Calculated properties

crystal & space group & system & theory & calculated electronic band gap [eV] & measured \\
\hline
Sc3AlN4 & No. 47 & biaxial ε∥ = +0.75%, (100) plane & HSE03 & 1.17 & - \\
TaW4 & Fmmm & - & vdW-DF-cx & 0.00 & - \\
cobalt bromide & - & two-dimensional crystal, strained +3% along both in-plane axes & DFT-HSE06 & 3.44 & - \\
CdMgS2 & No. 156 & - & PBE+D3 & 2.02 & - \\
face-centered cubic lithium metal & - & biaxial ε∥ = +3%, (111) plane & PW91 & 0.00 & unstrained Li (bcc, Im-3m): band gap = 0 eV (a metal, no gap) \\
HfPtSi & No. 216 & - & optB88-vdW & 1.27 & - \\
zirconium silicate & No. 125 & +4.5% shear deformation between [100] and [001] & GW (G0W0 from PBE) & 5.11 & unstrained ZrSiO4 (I41/amd): band gap = 7.1 eV (estimate from synchrotron-excited luminescence spectra) \\
PdSeS & No. 29 & biaxial ε∥ = +3%, (010) plane & rev-vdW-DF2 & 0.00 & unstrained PdSeS (alloy, Pbca): band gap = 0.65 eV \\